Calculated properties

At the PBEsol level, CsKBrI [R3m] (+1% uniaxial strain along [0001]) shows an average volume per atom of 44.7 Å^3/atom.
At the HSE06 level, Mo2CrMn3 [R-3m, #166] (+1% biaxial strain in the (0001) plane) shows an average volume per atom of 12.1 Å^3/atom.
At the vdW-DF2 level, Rb3AuBr2 [Immm, #71] shows an average volume per atom of 43.3 Å^3/atom.
According to r²SCAN, ScZrZn4Ga2 [P-6m2] has an average volume per atom of 16.7 Å^3/atom.
At the PBEsol level, ordered Ga0.75Al0.25P0.25As0.75 [P3m1, #156] (+2% biaxial strain in the (0001) plane) shows an average volume per atom of 22.8 Å^3/atom.
At the HSE12 level, VFeSb [P63/mmc, #194] (remark: doubtful) shows an average volume per atom of 18.0 Å^3/atom.
According to PBEsol, ordered Rb0.5Na0.5Mg0.5Zn0.5As [Pmm2, #25] has an average volume per atom of 25.1 Å^3/atom.
According to LDA, ordered Ca4Sn0.5Ge0.5P [I4/mmm, #139] has an average volume per atom of 28.3 Å^3/atom.
At the PET-OMat-S (machine-learned potential) level, In2GaP2Sb [I-4m2, #119] (at 2 GPa) shows an average volume per atom of 26.5 Å^3/atom.
At the BEEF-vdW level, YNi3Ag2 [P6/mmm, #191] shows an average volume per atom of 16.6 Å^3/atom.
At the SCAN level, gamma′-Fe3PdN shows an average volume per atom of 11.3 Å^3/atom.
At the SevenNet-l3i5 (machine-learned potential) level, Sr4As2O [I4mm, #107] shows an average volume per atom of 28.2 Å^3/atom.
According to PET-OMat-S (machine-learned potential), LaMg6In2 [P4/mmm] has an average volume per atom of 25.3 Å^3/atom.
At the PBEsol level, ordered Sn0.125Si0.875 [P-4m2, #115] (-1% biaxial strain in the (001) plane) shows an average volume per atom of 21.3 Å^3/atom.
At the PET-OMAD-S (machine-learned potential) level, NbRhPb [F-43m, #216] shows an average volume per atom of 20.0 Å^3/atom.
When GeP (C2/m) is measured, the volume is 20.75 Å³/atom (90 K, diffraction). At the OFR2 level, tetragonal GeP [I4mm] shows an average volume per atom of 17.7 Å^3/atom.
At the HISS level, CaZnGe [P63/mmc, #194] shows an average volume per atom of 21.9 Å^3/atom.
At the r²SCAN level, Ti2Pt2Pd2InAl [P-4m2] shows an average volume per atom of 15.7 Å^3/atom.
At the PBEsol level, CsEuS2 [P63/mmc, #194] shows an average volume per atom of 29.3 Å^3/atom.
According to r²SCAN, Sn4CGe3 [Amm2, #38] has an average volume per atom of 25.8 Å^3/atom.
As measured, unstrained PdO (P42/mmc) has a volume of 12.23 Å³/atom (diffraction). According to optB86b-vdW, tetragonal PdO [P42/mmc] (+3% uniaxial strain along [001]) has an average volume per atom of 12.6 Å^3/atom.
At the rSCAN level, YSeCl [F-43m, #216] shows an average volume per atom of 25.5 Å^3/atom.
According to r2SCAN+D3(BJ)-ATM, RbCaAt3 [P63/mmc, #194] has an average volume per atom of 48.3 Å^3/atom.
At the SevenNet-l3i5 (machine-learned potential) level, TaTiRu10 [Imm2, #44] shows an average volume per atom of 14.4 Å^3/atom.
According to PET-OMat-S (machine-learned potential), Ca2La4PdPt5 [I4/mmm, #139] has an average volume per atom of 23.8 Å^3/atom.
At the HSE06 level, PtPd2Al [I4/mcm] shows an average volume per atom of 14.5 Å^3/atom.
According to SevenNet-l3i5 (machine-learned potential), Mg8Cu2AlZn [P422, #89] (+1% uniaxial strain along [001]) has an average volume per atom of 19.4 Å^3/atom.
According to r2SCAN+D4, LaLuAg2Cu2Zn6 [Imm2, #44] has an average volume per atom of 17.0 Å^3/atom.
At the PET-OMat-S+D3(BJ) (machine-learned potential) level, AsCl2Br [P1, #1] (at 4 GPa) shows an average volume per atom of 24.2 Å^3/atom.
According to r²SCAN, NaAgNb6O16 [C2, #5] has an average volume per atom of 12.4 Å^3/atom.
According to PET-OMat-S (machine-learned potential), AlB2As3 [Cm, #8] has an average volume per atom of 17.0 Å^3/atom.
At the PET-MAD-S 1.6 (machine-learned potential) level, HfCuAl2 [C2/m, #12] shows an average volume per atom of 15.6 Å^3/atom.